DFT results

With r²SCAN+rVV10, we obtain for PbSc2S4 (space group R-3m) a cell volume per atom of 22.7 Å³ per atom. Measurements on PbSc2S4 (Pnma) find a volume of 21.40 Å³/atom (diffraction).
Calculations on Sr6S5Se (space group C2/m) with PBEsol yield a cell volume per atom of 27.1 Å³ per atom.
Calculations on AlBAs2 (space group P-4m2) (+0.5% (001) biaxial strain) with RS-DDH yield a theoretical energy gap of 1.24 eV.
With r2SCAN, we obtain for AgKO2 (space group Cmcm) a calculated density of 3.979 g cm⁻³, a mean NN distance of 2.164 Å, a lattice constant a of 4.164 Å, a lattice constant b of 12.13 Å, a unit-cell edge length c of 5.914 Å and a mean K–neighbor distance (6 nearest neighbors) of 2.751 Å.
With MACE-MPA-0 (machine-learned potential), we obtain for TaAl2C3 (space group P-3m1) (-1% (10-10) biaxial strain) an energy relative to the unstrained structure of 2.498 meV per atom and a direction-averaged in-plane stress σ_ip (positive for tension) of -3.910 GPa.
With HSE06, we obtain for HfO2 (space group P42/nmc) (+3.6% shear strain between [001] and [110]) (remark: without LO-TO splitting) a top zone-centre optical mode of 678 1/cm. Experiment gives unstrained HfO2 (P21/c) a highest zone-centre phonon of 773 cm⁻¹ (Raman scattering).
Calculations on GaSc3LaN5 (space group R3m) with r2SCAN yield a cell volume per atom of 12.2 Å³ per atom.
With rVV10, we obtain for HgCdMg2Te4 (space group Pm) (remark: doubtful: it includes the strain energy of another functional's geometry) a formation energy from the elements of -0.44 eV per atom.